Simulation summary

orthorhombic Mn4FeB5 (space group Pnma) | DFT-r2SCAN | volume: 8.3 Å³ per atom
Ca2GeO4 (space group Pnma) | DFT-HSE06 | volume: 14.5 Å³ per atom [lab value: volume = 14.46 Å³/atom (295 K, diffraction)]